Calculated properties

Calculations on P2PbSi (R3m, rhombohedral) (pressure: 1 GPa) with PET-OMAD-S+D3(BJ) (machine-learned potential) (remark: without LO-TO splitting) yield a highest optical phonon frequency at Γ of 526 cm⁻¹.

With r2SCAN meta-GGA, we obtain for ordered Ge0.25Si0.75 (Pmc21, orthorhombic) (under +2.25% shear between [001] and [100]) (remark: without LO-TO splitting) a highest optical phonon frequency at Γ of 496 cm⁻¹. As measured, Ge0.25Si0.75 (diamond-type random alloy, Fd-3m) has a highest zone-centre phonon of 502 cm⁻¹ (film, 300 K, Raman scattering).

Calculations on ordered AlP0.5As0.5 (R3m, rhombohedral) (cell parameters taken from Ga2PAs) with PET-OMat-S+D3(BJ) (machine-learned potential) (remark: without LO-TO splitting) yield a highest optical phonon frequency at Γ of 423 cm⁻¹.

Calculations on GeSiW (I4mm, tetragonal) (under biaxial strain of +0.75% in the (001) plane) with SevenNet-l3i5 (machine-learned potential) (remark: without LO-TO splitting) yield a highest optical phonon frequency at Γ of 405 cm⁻¹.

Calculations on rock-salt CNb with WC (remark: without LO-TO splitting) yield a highest optical phonon frequency at Γ of 535 cm⁻¹. In experiments on CNb (Fm-3m), the zone-centre TO phonon is 17 THz (zone-centre optical mode, TO and LO not distinguished).

With PET-OMat-S (machine-learned potential), we obtain for ordered Ta0.5Nb0.5O2 (Cmmm, orthorhombic) (remark: without LO-TO splitting) a highest optical phonon frequency at Γ of 664 cm⁻¹.

Calculations on ZrNb4N5 (I4/mmm) with PET-OMat-S (machine-learned potential) (remark: without LO-TO splitting) yield a highest optical phonon frequency at Γ of 568 cm⁻¹.

Calculations on La3Sn (Pm-3m) with DFT (PBEsol) (remark: without LO-TO splitting) yield a highest optical phonon frequency at Γ of 110 cm⁻¹.

With PET-OMAD-S (machine-learned potential), we obtain for ordered ZrW0.5Mo0.5N2 (Cm, monoclinic) (remark: without LO-TO splitting) a highest optical phonon frequency at Γ of 572 cm⁻¹.

With r2SCAN meta-GGA, we obtain for rock-salt AsLa (pressure: 1 GPa) (remark: without LO-TO splitting) a highest optical phonon frequency at Γ of 126 cm⁻¹.

Calculations on cuprite Cu2O (under biaxial strain of +2.4% in the (110) plane) with PBEsol+D3(BJ) (remark: without LO-TO splitting) yield a highest optical phonon frequency at Γ of 696 cm⁻¹. In the lab, unstrained Cu2O (Pn-3m) shows a highest zone-centre phonon of 79 meV (Γ4- (Γ15-) mode).

With DFT-LDA, we obtain for rhombohedral BaTiO3 (R3m) (remark: without LO-TO splitting) a highest optical phonon frequency at Γ of 511 cm⁻¹. In the lab, BaTiO3 (R3m) shows a highest zone-centre phonon of 522 cm⁻¹ (single crystal, Raman scattering).

With DFT (PBEsol), we obtain for Cs2I6LiSb (Fm-3m, cubic) (pressure: 1.5 GPa) (remark: without LO-TO splitting) a highest optical phonon frequency at Γ of 251 cm⁻¹.

Calculations on PbSnSe2 (R-3m) with MACE-MPA-0 (machine-learned potential) (remark: without LO-TO splitting) yield a highest optical phonon frequency at Γ of 135 cm⁻¹.

With DFT-LDA, we obtain for HgPbTe2 (R-3m, rhombohedral) (remark: without LO-TO splitting) a highest optical phonon frequency at Γ of 122 cm⁻¹.

With PET-OMat-S (machine-learned potential), we obtain for As2FeNaNi (I-4m2, tetragonal) (remark: without LO-TO splitting) a highest optical phonon frequency at Γ of 307 cm⁻¹.

Calculations on In5BN6 (Cm) with PET-OMAD-S (machine-learned potential) (remark: without LO-TO splitting) yield a highest optical phonon frequency at Γ of 995 cm⁻¹.

Calculations on CoNiSi4 (P4/mmm, tetragonal) (under biaxial strain of -4.5% in the (001) plane) with DFT (PBEsol) (remark: without LO-TO splitting) yield a highest optical phonon frequency at Γ of 450 cm⁻¹.

With DFT-LDA, we obtain for AsGaInN (R3m, rhombohedral) (remark: without LO-TO splitting) a highest optical phonon frequency at Γ of 488 cm⁻¹.

With SevenNet-0 (machine-learned potential), we obtain for As2GeSTe3 (Imm2, orthorhombic) (remark: doubtful: it relaxed to a cell whose proportions differ from the given one's by over 8%; without LO-TO splitting) a highest optical phonon frequency at Γ of 193 cm⁻¹.

With DFT (PBE), we obtain for ordered PbHf0.5Ti0.5O3 (Pmm2, orthorhombic) (remark: without LO-TO splitting) a highest optical phonon frequency at Γ of 702 cm⁻¹.

With SevenNet-0 (machine-learned potential), we obtain for AlAs6Ga5 (Cm, monoclinic) (remark: without LO-TO splitting) a highest optical phonon frequency at Γ of 305 cm⁻¹.

With SevenNet-l3i5 (machine-learned potential), we obtain for AlCaLaO4 (I4mm, tetragonal) (cell parameters taken from SrLaAlO4) (remark: without LO-TO splitting) a highest optical phonon frequency at Γ of 611 cm⁻¹.

Calculations on Ruddlesden-Popper O4Sr2Ti (pressure: 10 GPa) with PET-OMAD-S (machine-learned potential) (remark: without LO-TO splitting) yield a highest optical phonon frequency at Γ of 618 cm⁻¹. Experiment gives O4Sr2Ti (I4/mmm) at ambient pressure a highest zone-centre phonon of 578 cm⁻¹ (powder, Raman).

With DFT (PBE), we obtain for Tl3I2Br (P-6m2) (remark: without LO-TO splitting) a highest optical phonon frequency at Γ of 88 cm⁻¹.

Calculations on antifluorite Na2S (under biaxial strain of -1.6% in the (001) plane) with DFT-LDA (remark: without LO-TO splitting) yield a highest optical phonon frequency at Γ of 232 cm⁻¹.

With r2SCAN meta-GGA, we obtain for KNaSe (F-43m, cubic) (cell parameters taken from RbNaSe) (remark: without LO-TO splitting) a highest optical phonon frequency at Γ of 141 cm⁻¹.

Calculations on YIn3N4 (Cmmm) with DFT-LDA (remark: without LO-TO splitting) yield a highest optical phonon frequency at Γ of 573 cm⁻¹.

Calculations on 3C-AlN with DFT (PBE) (remark: without LO-TO splitting) yield a highest optical phonon frequency at Γ of 635 cm⁻¹. In experiments on AlN (F-43m), the highest zone-centre phonon is 646 cm⁻¹ (film, infrared spectroscopic ellipsometry).

Calculations on NaPb (P4/mmm, tetragonal) with DFT (PBEsol) (remark: without LO-TO splitting) yield a highest optical phonon frequency at Γ of 160 cm⁻¹.

With PET-OMat-S (machine-learned potential), we obtain for dhcp Al (P63/mmc, hexagonal) (remark: without LO-TO splitting) a highest optical phonon frequency at Γ of 302 cm⁻¹.

Calculations on B2 AlNi (under biaxial strain of -1.6% in the (110) plane) with EAM (force field) (remark: without LO-TO splitting) yield a highest optical phonon frequency at Γ of 353 cm⁻¹.